Computed values

AuAg₉InSb (Pm) | PBEsol | electronic DOS in a window of about ±0.4 eV centered on the Fermi energy: 0.265 states/eV per atom
Ge₂Si₅ (Cm) | PBEsol | calculated direct band gap: 0.587 eV
Pb₃Sn₂S₄Se (Cm) | r2SCAN | calculated direct band gap: 0.300 eV
ZrSSe, nanosheet, under an in-plane biaxial strain of +2% | HSE06 (remark: doubtful) | ionization potential (IP): 6.5 eV
tetragonal CaMnO₃ | LDA | calculated band gap: 0.4 eV [experimental value: CaMnO3 (Pnma): band gap 1.55 eV (onset of optical conductivity)]
γ-CuCl, +1% axial strain in the [001] direction | PBEsol | density: 4.425 g/cc | mean NN distance: 2.294 Å | minimum first-shell distance around Cl: 2.294 Å | longest Cl bond length in the first coordination shell: 2.294 Å | average Poisson strain: -0.458 % [experimental value: unstrained CuCl (nantokite, F-43m): density 4.14 g/cm³ (measured specific gravity)]
MgZnMo₂O₈ (P2) | PET-OMat-S (machine-learned potential) | Hill-averaged shear modulus G_H: 36.83 GPa | polycrystalline Young's modulus (Hill): 100.7 GPa | Poisson's ratio (Hill): 0.367 | longitudinal sound velocity v_l (polycrystalline): 5.911 km/s | aggregate shear-wave velocity V_S: 2.708 km/s | Debye temperature from elastic constants: 405.1 K
KSrCO₃F (P6̄m2), -0.75% axial strain in the [0001] direction | PBEsol (remark: without LO-TO splitting) | top zone-centre optical mode: 1430 cm^-1
CrGe₂Se₃ (Immm) | optB88-vdW | electronic DOS in a window of about ±0.2 eV centered on the Fermi energy: 0.268 states/eV per atom | degree of spin polarisation around E_F: 99.85 % | maximum spin magnetic moment on a single atom: 3.565 Bohr magnetons
3R-MoS2 (R3m) | r2SCAN+rVV10 | hole effective mass m_h* harmonically averaged over directions: 0.733 m0 [experimental value: MoS2 (2H, P63/mmc): hole mass 0.8 m_e (in the basal plane, 20 K, ARPES)]
HfTaC₂ (P4̄m2), (100)-plane biaxial strain: +2% | vdW-DF | V/N: 16 Å³/atom
LaTaSe₄ (Cmc2₁), 0.5 GPa | r2SCAN | longest Ta bond length in the first coordination shell: 2.805 Å | volume change: -1.151 %
WO₂Cl₂ (Pmc2₁), ε = -3% along [100], all other strain components zero | PBE0@PBE | calculated direct band gap: 3.976 eV [experimental value: unstrained WO2Cl2 (Cc): band gap 2.8 eV (UV-vis diffuse reflectance)]
AgNiMo₂O₈ (C2/c) | PBE+U | a-axis lattice constant: 9.553 Å | length of lattice vector b: 11.58 Å | cell length c: 5.112 Å | β (conventional cell): 91.80 deg
Cu₂ZnTiS₄ (I4̄2m) | PBEsol (remark: doubtful) | average high-frequency dielectric constant: 11.44
Mo₂S₃Se (P3m1) | PBE+D3(BJ) | formation energy per atom: -0.9 eV atom⁻¹
NbW₂IrO₈ (Cmmm) | PBE | formation energy per atom: -1.8 eV atom⁻¹
BiSb₃Se₃Te₃ (R3m), ε = +1.6% along [100], all other strain components zero | PBE+D3 | strain energy E_s: 2.105 meV per atom | uniaxial normal stress (compression negative): 1.271 GPa
FeCo4O5 (P-1) | PBE+U | formation energy per atom: -1.3 eV atom⁻¹
Fe₄Pd (I4/mmm) | PET-OMat-S (machine-learned potential) | K_0: 169 GPa
P₂O₂Se (I4/mmm), in the unit cell of P₂O₂S | PBEsol | electronic DOS in a window of about ±0.2 eV centered on the Fermi energy: 0.111 states/eV per atom
HfTi₂VO₈ (Cm), (001)-plane biaxial strain: +1.5% | PBE+U | magnetic moment per atom: 0.1 μB per atom
MgZnO₂ (P3m1), P3m1-type order, 17% pairs of dissimilar atoms | MACE-MPA-0 (machine-learned potential) | total energy with respect to the P3m1 configuration with 33% unlike-atom pairs: 2.029 meV per atom
TiZn₂ (I4/mmm) | PBEsol | V/N: 14 Å³/atom [experimental value: TiZn2 (P63/mmc): volume 15.19 Å³/atom (diffraction)]